Calculated properties

In the lab, PtAl2 (Fm-3m) shows a volume of 17.20 Å³/atom (diffraction). When fluorite-type platinum dialuminide (space group No. 225) is calculated with PBE, the atomic volume is 17.5 Å³/atom. Experiment gives Sn (Fd-3m) at ambient pressure a volume of 34.19 Å³/atom (diffraction). When diamond cubic elemental tin (under 1.5 GPa pressure) is calculated with GFN1-xTB (tight binding), the atomic volume is 33.6 Å³/atom. Experiment gives TaAl3 (I4/mmm) a volume of 15.75 Å³/atom (293 K, diffraction). We ran r²SCAN on D022 TaAl3 (space group I4/mmm) and found that its atomic volume is 15.7 Å³/atom. When Ga2AlN3 (space group I-4m2) is calculated with LDA, the atomic volume is 10.8 Å³/atom. Experiment gives TiH2 (Fm-3m) a volume of 7.42 Å³/atom (diffraction). When tetragonal titanium dihydride (space group No. 136) is calculated with PBEsol, the atomic volume is 7.8 Å³/atom. When ScN (Fm-3m) at ambient pressure is measured, the volume is 11.46 Å³/atom (diffraction). When rock-salt scandium mononitride (space group No. 225) (under 2 GPa pressure) is calculated with PET-OMat-S (machine-learned potential), the atomic volume is 11.4 Å³/atom. When unstrained LiAlO2 (P41212) is measured, the volume is 10.43 Å³/atom (345 K, diffraction). We ran PBE on α-LiAlO2 (space group R-3m) (-0.8% biaxial strain in the (11-20) plane) and found that its atomic volume is 8.1 Å³/atom. When B1 hafnium monocarbide is calculated with PET-OMAD-S (machine-learned potential), the atomic volume is 12.2 Å³/atom.